{"compound": "RbBrF", "space_group": "I4/mmm", "method": "G0W0 from r2SCAN", "smallest direct quasiparticle gap from G0W0 on top of r2SCAN [eV]": 5.56, "difference between the direct and fundamental band gaps (G0W0 from r2SCAN) [eV]": 0.12}
{"compound": "NaNbOCl4", "space_group": "C2", "method": "G0W0 from r2SCAN", "smallest direct quasiparticle gap from G0W0 on top of r2SCAN [eV]": 4.78, "difference between the direct and fundamental band gaps (G0W0 from r2SCAN) [eV]": 0.06}
{"compound": "ordered In0.5Ga0.5Se0.5S0.5", "space_group": "P-3m1", "method": "G0W0 from r2SCAN", "smallest direct quasiparticle gap from G0W0 on top of r2SCAN [eV]": 1.85, "difference between the direct and fundamental band gaps (G0W0 from r2SCAN) [eV]": 0.00}
{"compound": "BaTiSi3O9", "space_group": "P-6c2", "method": "G0W0 from r2SCAN", "smallest direct quasiparticle gap from G0W0 on top of r2SCAN [eV]": 6.19, "difference between the direct and fundamental band gaps (G0W0 from r2SCAN) [eV]": 0.03}
{"compound": "KSbP2S6", "space_group": "P2_1", "system": "start: r²SCAN", "method": "G0W0 from r2SCAN", "smallest direct quasiparticle gap from G0W0 on top of r2SCAN [eV]": 3.67, "difference between the direct and fundamental band gaps (G0W0 from r2SCAN) [eV]": 0.09, "experiment": "optical gap = 2.9 eV (give or take 0.1, at room temperature, by diffuse reflectance, on a powder)"}
{"compound": "Cs2SiP2", "space_group": "Ibam", "method": "G0W0 from r2SCAN", "smallest direct quasiparticle gap from G0W0 on top of r2SCAN [eV]": 2.83, "difference between the direct and fundamental band gaps (G0W0 from r2SCAN) [eV]": 0.28}
{"compound": "potassium hydride (KH)", "space_group": "Fm-3m", "system": "start: r²SCAN", "method": "G0W0 from r2SCAN", "smallest direct quasiparticle gap from G0W0 on top of r2SCAN [eV]": 6.32, "difference between the direct and fundamental band gaps (G0W0 from r2SCAN) [eV]": 0.00}
{"compound": "K2Ca2NF3", "space_group": "R-3m", "method": "G0W0 from r2SCAN", "smallest direct quasiparticle gap from G0W0 on top of r2SCAN [eV]": 3.39, "difference between the direct and fundamental band gaps (G0W0 from r2SCAN) [eV]": 0.00}
{"compound": "ZrGeTe4", "space_group": "Cmc2_1", "system": "start: r²SCAN", "method": "G0W0 from r2SCAN", "smallest direct quasiparticle gap from G0W0 on top of r2SCAN [eV]": 0.89, "difference between the direct and fundamental band gaps (G0W0 from r2SCAN) [eV]": 0.10}
{"compound": "chalcopyrite magnesium germanium diarsenide", "system": "start: r²SCAN", "method": "G0W0 from r2SCAN", "smallest direct quasiparticle gap from G0W0 on top of r2SCAN [eV]": 1.69, "difference between the direct and fundamental band gaps (G0W0 from r2SCAN) [eV]": 0.00}
{"compound": "InAlTe3", "space_group": "R3m", "method": "G0W0 from r2SCAN", "smallest direct quasiparticle gap from G0W0 on top of r2SCAN [eV]": 1.51, "difference between the direct and fundamental band gaps (G0W0 from r2SCAN) [eV]": 0.31}